Simulation summary

Formula; Space group; Case; Functional; Result; experiment
orthorhombic calcium hafnium oxide (100); -; -; r2SCAN; surface energy γ 1.50 J/m2; -
Na2InBi5; I4/mmm; (100) surface; r²SCAN+rVV10; surface energy γ 0.43 J/m2; -
cubic CaSn₃; Pm-3m; -; r2SCAN; volume per atom 26.6 Å3/atom; volume 26.49 Å³/atom (diffraction)
monoclinic thorium dicarbide; -; -; r2SCAN; compression modulus 124 GPa; -
tetragonal HfV₂Ga₄; I4/mmm; -; r2SCAN; "density 8.65 g/cm3; energy relative to the most stable decomposition products -44 meV atom⁻¹; cohesive energy per atom 4.31 eV per atom; DOS at the Fermi level 0.17 per eV per atom"; -
Li4BeCl6; Cc; -; r²SCAN+rVV10; formation energy per atom -2.00 eV per atom; -
orthorhombic MgNiGa₄; Cmcm; -; r2SCAN; formation energy per atom -0.22 eV per atom; -
Ag2SnTe2Se; Cmc21; -; r2SCAN; "density 5.85 g/cm3; energy relative to the most stable decomposition products 21 meV atom⁻¹; cohesive energy per atom 2.86 eV per atom"; -